DFT results

InBi (space group P4/nmm) / r2SCAN / atomic volume 31.6 Å³/atom; vs observed: volume 29.88 Å³/atom (diffraction)